## Sc2Si2O7 (P21/m), on the lattice of Y2Si2O7
hybrid DFT (HSE06) results
calculated smallest direct gap: 6.031 eV

## InGaAlAs<sub>3</sub> (Cm), -0.5% [001] uniaxial strain
HSE06@PBE results
calculated smallest direct gap: 1.308 eV

## Ba3HfTi2O9 (P4mm), -3% uniaxial strain along [001]
r²SCANh results
calculated smallest direct gap: 3.053 eV

## Ga<sub>3</sub>AsSb<sub>2</sub> (Imm2), sheared by +3.6% between the [010] and [001] axes
DFT (r2SCAN) results
calculated smallest direct gap: 0.308 eV

## PbAl<sub>2</sub>S<sub>4</sub> (Cccm)
HSE06@PBE results
calculated smallest direct gap: 3.518 eV

## hexagonal GaN
GW (G0W0@PBE) results
calculated smallest direct gap: 3.130 eV
lab value: band gap 3.36 eV (300 K, direct)

## 3C-AlN
GW (G0W0@LDA) results
calculated smallest direct gap: 5.615 eV
lab value: AlN (F-43m): smallest direct gap 5.93 eV (film, spectroscopic ellipsometry)

## CsTlI2 (#164)
GW (G0W0@PBE) results
calculated smallest direct gap: 4.514 eV